DFT results

r2SCAN+rVV10 gives Bi₄Zn₂Ca₃ (space group C2/m) an atomic volume of 27.9 Å³ per atom.

HSE06 hybrid DFT predicts that MnRb₂Cl₂F₂ (space group I4/mmm) has a maximum absolute site-projected moment within Mn spheres of 4.35 μB.

r2SCAN+U predicts that Mn₆MgO₁₂ (space group Cc) has a principal component of the electric field gradient at the magnesium site of -1.68 ×10²¹ V/m², an asymmetry parameter of the electric field gradient at Mg of 0.04, a magnitude of CQ(Mg) of 8.10 MHz and a highest nuclear quadrupole resonance frequency of magnesium of 2.43 MHz.

r2SCAN+rVV10 predicts that Sn₄BiTe₂Se (space group P2/m) has an elastic tensor component C46 of 15.3 GPa.

r2SCAN+U predicts that HgCoPu2O8 (space group Cmmm) has a magnetization M of 0.00 μ_B/atom.

HSE06 hybrid DFT gives MnBaH₂Cl₈ (space group C2/m) a maximum absolute site-projected moment within Mn spheres of 3.14 μB.

r2SCAN meta-GGA predicts that Pd₂IrSc₄ (space group R3̄m) has a Sc 3d PDOS per atom integrated over occupied states of 1.8, an occupied Sc 3d band centre relative to EF of -2.21 eV, an Ir 5d PDOS per atom integrated over occupied states of 8.1, an occupied Ir 5d band centre relative to EF of -2.93 eV, a Pd 4d PDOS per atom integrated over occupied states of 9.2 and an occupied Pd 4d band centre relative to EF of -3.90 eV.

r2SCAN meta-GGA predicts that Ni3Pt3Al2 (space group Pmmm) has a smallest nickel–nickel separation d_min of 2.57 angstrom, a shortest Pt–Al bond length of 2.58 angstrom and a shortest Ni–Pt bond length of 2.59 angstrom.

r2SCAN+rVV10 predicts that Ni2InTe3 (space group P-3m1) has a small-sphere absorption in water over the 400–700 nm range of 18 μm²/μm³ and a small-sphere absorption in water over the 700–1350 nm range of 4.8 μm²/μm³.

r2SCAN meta-GGA predicts that L12 ScIr3 (space group Pm-3m) has a DOS(EF) of 1.07 per eV per atom.

r2SCAN meta-GGA predicts that IrScAcO₆ (space group P312) has a basal-plane hole effective mass of 3.9 m_e and a hole eff. mass (c direction) of 6.7 m_e.

r2SCAN+U gives PuInNa₂Br₆ (space group R3) a shortest Pu–Br bond length of 2.90 angstrom, a shortest Na–Br bond length of 2.93 angstrom and a shortest In–Br bond length of 3.20 angstrom.

r2SCAN+rVV10 gives LaCuTe2 (space group P-421m) a conduction-band effective mass of 0.44 m_e.

r2SCAN+rVV10 gives C₅H₄N₄S (space group Ibam) an atomic volume of 10.8 Å³ per atom. Experiment gives it a volume of 11.29 Å³/atom (298 K, diffraction).

r2SCAN meta-GGA gives KZrF5·H2O (space group P21/c) a K 3p PDOS per atom integrated over occupied states of 6.0, a normalized first moment of the occupied K 3p projected density of states about the VBM of -9.15 eV, a Zr 4d PDOS per atom integrated over occupied states of 1.5, a normalized first moment of the occupied Zr 4d projected density of states about the VBM of -2.84 eV, an O 2p PDOS per atom integrated over occupied states of 5.0 and a normalized first moment of the occupied O 2p projected density of states about the VBM of -2.74 eV.

r2SCAN meta-GGA gives ZnIrSc₂ (space group P4/mmm) a Sc 3d partial density of states at the Fermi level per eV per Sc atom of 0.66, an Ir 5d partial density of states at the Fermi level per eV per Ir atom of 0.15 and a Zn 3d partial density of states at the Fermi level per eV per Zn atom of 0.020.

r2SCAN meta-GGA gives PtRh₂Sc₅ (space group I4/mcm) a (ρλ)_max (worst transport axis) of 32.2 ×10⁻¹⁶ Ω m².

r2SCAN meta-GGA predicts that In₆Au₄Rb (space group P6̄m2) has an electronic density of states N(EF) with SO coupling of 0.30 per eV per atom.

r2SCAN meta-GGA gives AlCo₆Ti₅ (space group Immm) an elastic tensor component C44 of 106 GPa, an elastic tensor component C55 of 94.5 GPa and an elastic tensor component C66 of 106 GPa.

r2SCAN+U predicts that VSrLiF₆ (space group P3̄1c) has a magnetisation μ0M of 0.19 T.

r2SCAN+U predicts that Ti₂AlO₄ (space group I4̄) has a magnetization M of 0.00 μ_B/atom.

r2SCAN+rVV10 gives Ni2HfTe3 (space group P21/m) an average volume of nickel atoms by Bader partitioning of 13.6 Å3, an average volume of hafnium atoms by Bader partitioning of 14.0 Å3 and an average volume of tellurium atoms by Bader partitioning of 33.8 Å3.

r2SCAN+rVV10 gives Pd₅Ba₂Sb₄ (space group Fmmm) a (ρλ)_max (worst transport axis) of 32.5 ×10⁻¹⁶ Ω m².

r2SCAN meta-GGA predicts that Ga₃Zn₃Ag (space group P6₃/m) has an average volume of silver atoms by Bader partitioning of 18.1 Å3, an average volume of zinc atoms by Bader partitioning of 14.8 Å3 and an average volume of gallium atoms by Bader partitioning of 17.5 Å3.